Simulation summary

CeRh3 in Pm-3m
functional: DFT-PBEsol
E_form: -0.59 eV atom⁻¹

CeNaP₂Se₆ in P2₁/c
functional: BEEF-vdW
E_form: -0.78 eV atom⁻¹

Gd₃Ga₅O₁₂ garnet
functional: PBE0
C33: 284 GPa
C44: 90.9 GPa
C66: 90.9 GPa
experimental value: C44 90.3 GPa (garnet, single crystal, 293 K)

1T-titanium diselenide in P3̄m1
functional: rev-vdW-DF2
C33: 44.0 GPa
C44: 17.0 GPa
C66: 43.7 GPa
experimental value: C33 39 GPa (trigonal, single crystal, inelastic neutron scattering), C44 14.3 GPa, C66 39 GPa (trigonal, single crystal, inelastic neutron scattering)

orthorhombic perovskite strontium hafnate in Pnma
functional: B3LYP
lattice parameter along the a axis: 5.850 Å
b lattice parameter: 8.226 Å
unit-cell parameter c: 5.808 Å
experimental value: a = 4.069 Å (perovskite, on the paper's own axes)

cubic potassium niobium oxide
functional: PBE0
lattice parameter along the a axis: 3.981 Å
experimental value: a = 4.007 Å (perovskite, single lattice constant given, cubic cell implied)

La3CuO2S3 in Pnma
functional: DFT-r2SCAN
cohesive energy E_coh: 6.05 eV atom⁻¹

chalcopyrite zinc tin arsenide
functional: vdW-DF-cx
bulk modulus B_0: 59 GPa

orthorhombic silicon diselenide in Ibam
functional: DFT-PBE
lattice parameter along the a axis: 6.645 Å
b lattice parameter: 11.245 Å
unit-cell parameter c: 5.934 Å
experimental value: a = 5.76, b = 6.03, c = 9.76 Å (diffraction, on the paper's own axes)

rhombohedral antimony tritelluride in R3̄m
functional: DFT-r2SCAN
NAC-corrected ω_max at Γ: 172 cm^-1

α-IO₇Sb₅
functional: rev-vdW-DF2
volume: 19.2 Å^3/atom
experimental value: volume 19.20 Å³/atom (diffraction)

lanthanum oxytelluride in I4/mmm, with r2SCAN cell and atomic positions
functional: G₀W₀@PBE
theoretical band gap: 3.13 eV

chalcopyrite copper indium sulfide
functional: BLYP
E_form: -0.54 eV atom⁻¹
experimental value: formation enthalpy -222 kJ/mol (give or take 0.034, from 902 to 1,110 K, by Knudsen-cell mass spectrometry)

rubidium tetrachloroaurate in C2/c
functional: LAK
volume: 28.8 Å^3/atom
experimental value: volume 29.33 Å³/atom (diffraction)

phenakite (beryllium silicate)
functional: DFT-r2SCAN
bulk modulus B_0: 187 GPa
experimental value: bulk modulus 201 GPa (phenakite, high-pressure diffraction)

cesium hexaiodostannate(IV) in Fm3̄m
functional: LAK
volume: 46.3 Å^3/atom
experimental value: volume 43.67 Å³/atom (293 K, diffraction)

Co₂O₅Sr₂ in Ima2
functional: optB86b-vdW
lattice parameter along the a axis: 16.216 Å
b lattice parameter: 5.388 Å
unit-cell parameter c: 5.320 Å
experimental value: a = 15.778, b = 5.574, c = 5.47 Å (diffraction, on the paper's own axes)

FeSb2O4 in P42/mbc
functional: AM05
theoretical E_g (direct): 0.18 eV

Cr₂K₃P₃S₁₂ in P2₁/c
functional: rVV10
remark: it relaxed far from the starting structure
spin magnetic moment μ_S on the chromium atom: 2.56 μ_B

Na2Ta4O11 in R-3c
functional: optB86b-vdW
E_form: -2.91 eV atom⁻¹

alpha-lithium iridate
functional: rev-vdW-DF2
theoretical band gap: 0.00 eV
experimental value: band gap 0.34 eV (optical conductivity onset)

aluminum oxide hydroxide in Pmn2₁
functional: optB86b-vdW
modulus of elasticity in shear (isotropic): 142 GPa
Young's modulus (isotropic average): 333 GPa
isotropic Poisson ratio ν: 0.170
C11: 408 GPa
C12: 71.3 GPa
C13: 93.7 GPa
experimental value: shear modulus 145.2 GPa (single crystal, Brillouin scattering)

wurtzite gallium(III) nitride in P6₃mc
functional: DFT-r2SCAN
static k value: 9.9
experimental value: static permittivity 9.9 (2H)

Cu₂La in P6/mmm
functional: optB88-vdW
E_form: -0.28 eV atom⁻¹